Computed values

orthorhombic CuInHfSe3 (space group Cmcm, orthorhombic) was studied in r²SCAN shifted to the HSE06 gap, where its refractive index n_a at 589 nm equals 3.81, its refractive index at 589 nm for light polarized along b equals 3.63 and its RI at 589 nm (along c) equals 4.25. Within r²SCAN shifted to the HSE06 gap, orthorhombic Gd2TiO5 is found to have a refractive index n_a at 589 nm of 2.09, a refractive index at 589 nm for light polarized along b of 2.14 and a RI at 589 nm (along c) of 2.11. KAc(SO4)2 (space group P-1) was studied in r²SCAN shifted to the HSE06 gap, where its index of refraction at 20° to the b-axis for a wavelength of 589 nm equals 1.65, its refractive index at 589 nm for light polarized at 12° to a equals 1.67 and its principal index of refraction at λ = 589 nm with vibration direction 26° from c equals 1.68. Within r²SCAN shifted to the HSE06 gap, monoclinic Ag3NbO4 (space group C2/c, monoclinic) is found to have an index of refraction at 589 nm approximately perpendicular to the bc-plane of 2.32, a refractive index at 589 nm for light polarized along b of 2.37 and a principal index of refraction at λ = 589 nm with vibration direction 6° from c of 2.46. UMoO4 (space group Cmmm) was studied in r²SCAN+U shifted to the HSE06 gap, where its refractive index n_a at 589 nm equals 2.53, its refractive index at 589 nm for light polarized along b equals 2.46 and its RI at 589 nm (along c) equals 2.40. Ca2NbVO6 (space group P21/c) was studied in r²SCAN+U shifted to the HSE06 gap, where its refractive index at 589 nm for light polarized at 23° to a equals 2.29, its index of refraction at 25° to the b-axis for a wavelength of 589 nm equals 2.36 and its principal index of refraction at λ = 589 nm with vibration direction 48° from c equals 2.38. RbIrS2 (space group R-3m) was studied in r²SCAN shifted to the HSE06 gap, where its n_⊥c (λ = 589 nm) equals 3.20 and its RI at 589 nm (along c) equals 2.52. Within r²SCAN+rVV10 shifted to the HSE06 gap, K2Sm2PaSe6 (space group C2/m) is found to have a refractive index n for 589 nm light polarised normal to (001) of 2.17, a refractive index n_a at 589 nm of 2.57 and a refractive index at 589 nm for light polarized along b of 2.57. Within r²SCAN+rVV10 shifted to the HSE06 gap, tetragonal CH2N4O (space group P41212, tetragonal) is found to have a n_⊥c (λ = 589 nm) of 1.73 and a RI at 589 nm (along c) of 1.60. CsP5 (space group Pmc21) was studied in r²SCAN+rVV10 shifted to the HSE06 gap, where its refractive index n_a at 589 nm equals 3.09, its refractive index at 589 nm for light polarized along b equals 2.71 and its RI at 589 nm (along c) equals 3.48. orthorhombic AgHg2O2(NO3) (space group Pnma, orthorhombic) was studied in r²SCAN+rVV10 shifted to the HSE06 gap, where its refractive index n_a at 589 nm equals 2.22, its refractive index at 589 nm for light polarized along b equals 2.40 and its RI at 589 nm (along c) equals 2.21. w-BN (space group P63mc, hexagonal) was studied in r²SCAN shifted to the HSE06 gap, where its n_⊥c (λ = 589 nm) equals 2.06 and its RI at 589 nm (along c) equals 2.09. Experiment gives BN (P63/mmc) a refractive index of 1.5364 (single crystal, at 589 nm, along c, imaging spectroscopic ellipsometry). Experiment gives BN (hexagonal (h-BN), P63/mmc) a refractive index of 2.1 (in the basal plane). Within r²SCAN+rVV10 shifted to the HSE06 gap, triclinic C14H22N8O12 (space group P-1, triclinic) is found to have a refractive index at 589 nm for light polarized at 23° to a of 1.52, a principal index of refraction at λ = 589 nm with vibration direction 34° from c of 1.77 and an index of refraction at 46° to the b-axis for a wavelength of 589 nm of 1.80. Within r²SCAN+U shifted to the HSE06 gap, monoclinic Ag2CuFeF7 (space group C2/c, monoclinic) is found to have a principal index of refraction at λ = 589 nm with vibration direction 14° from c of 1.68, a refractive index at 589 nm for light polarized at 20° to a of 1.74 and a refractive index at 589 nm for light polarized along b of 1.81. tetragonal Cs2TcIBr5 (space group I4mm, tetragonal) was studied in r²SCAN+rVV10 shifted to the HSE06 gap, where its n_⊥c (λ = 589 nm) equals 2.22 and its RI at 589 nm (along c) equals 2.37. orthorhombic SrLa4Al4TiO15 (space group Cmmm, orthorhombic) was studied in r²SCAN shifted to the HSE06 gap, where its refractive index n_a at 589 nm equals 2.09, its refractive index at 589 nm for light polarized along b equals 2.10 and its RI at 589 nm (along c) equals 2.09.